1. AlInPAs in Pmm2, +2% uniaxial deformation along [100]: DFT-PBE computed VBM–CBM gap 1.2 eV
2. ordered Cd₀.₅Hg₀.₅Br₂, 2D sheet, +0.8% in-plane uniaxial strain perpendicular to the shortest lattice vector: DFT-PBE CBM depth below vacuum 4.9 eV
3. Mo₃Nb₃C₄ in P4mm: LAK DOS within ~0.2 eV of EF 0.447 states/eV per atom
4. Ga₂InAlO₆ in R3: DFT-PBEsol E_f -2.1 eV per atom
5. sodium hydride (NaH) in Fm-3m, -2.25% biaxial strain parallel to (001): DFT-PBEsol (remark: without LO-TO splitting) maximum zone-center phonon frequency (no LO-TO splitting) 598 cm^-1 [observed: unstrained NaH (Fm-3m): highest zone-centre phonon 500.3 cm⁻¹ (powder, zone-centre TO phonon)]
6. rhombohedral bismuth ferrite in R3c, -1.5% biaxial strain parallel to (0001): DFT-PBEsol (remark: doubtful) electron effective mass m* 6.05 m_0
7. In₄P₂AsSb in P-4m2, +1.5% biaxial strain parallel to (001): GFN1-xTB (tight binding) (remark: without LO-TO splitting) maximum zone-center phonon frequency (no LO-TO splitting) 323 cm^-1
8. HfCu₃RbSe₄ in P-43m: DFT (r2SCAN) (remark: doubtful: it includes the strain energy of another functional's geometry) E_f -0.7 eV per atom
9. CoLiOSe in R3m, P = 3 GPa: PBE+U (remark: doubtful) hole effective mass (harmonic mean over directions) 2.650 m_0
10. TiSnSr₂O₆ in P4/mmm, initial structure: P4/mmm: SevenNet-l3i5 (machine-learned potential) E_f -2.7 eV per atom
11. Fe9PtSn2 in Cmmm, +3.6% uniaxial strain along [100]: DFT-PBE magnetization M 1.8 μB per atom
12. ordered Ge₀.₂₅Si₀.₇₅ in Fmm2: PBE0 computed lowest direct band-gap energy E_dir 1.608 eV
13. Mn2OS in P-6m2, at 10 GPa: DFT (r2SCAN) computed VBM–CBM gap 0.0 eV
14. alpha-Cs3Sb2Cl9 in P321, at 6 GPa: revPBE+D3(BJ) computed VBM–CBM gap 1.8 eV [observed: Cs3Sb2Cl9 (P321) at ambient pressure: band gap 2.96 eV (powder, diffuse reflectance)]
15. ThTi2O6 in C2/c, +1% uniaxial strain along [010]: DFT (r2SCAN) (remark: doubtful) hole effective mass (harmonic mean over directions) 2.363 m_0
16. CuLiI₂ in Pmn2₁: DFT-PBEsol crystal density 4.693 g cm⁻³, average nearest-neighbour interatomic distance 2.617 Å, cell parameter a 4.283 Å, b 7.608 Å, c-axis lattice parameter 7.042 Å, mean I-site bond distance (CN = 4) 2.654 Å
17. ZrWO5 in I4mm: DFT (LDA) computed VBM–CBM gap 1.2 eV
18. SnBaCl₄ in R-3m: WC (remark: doubtful) hole effective mass (harmonic mean over directions) 2.181 m_0
19. CuSn₃O₄ in P4mm, -2.4% biaxial strain parallel to (100): r²SCAN+rVV10 magnetization M 0.1 μB per atom
20. AuScTe2 in R3m: PET-OMat-S (machine-learned potential) (remark: without LO-TO splitting) maximum zone-center phonon frequency (no LO-TO splitting) 263 cm^-1
21. TiNb2Mo5 in Cm: DFT-PBEsol (remark: doubtful: it includes the strain energy of another functional's geometry) E_f -0.1 eV per atom
22. Co3NiAl4 in R3, -1.5% uniaxial strain along [11-20], other dimensions held: MEAM (force field) strain energy 0.972 meV atom⁻¹, uniaxial stress (tension positive) -2.040 GPa
23. Pt7Rh3 in P3m1: PET-OMat-S (machine-learned potential) E_f 0.1 eV per atom
24. ordered SnS₀.₂₅Se₁.₇₅ in C2: DFT-PBE V/N 34 A^3/atom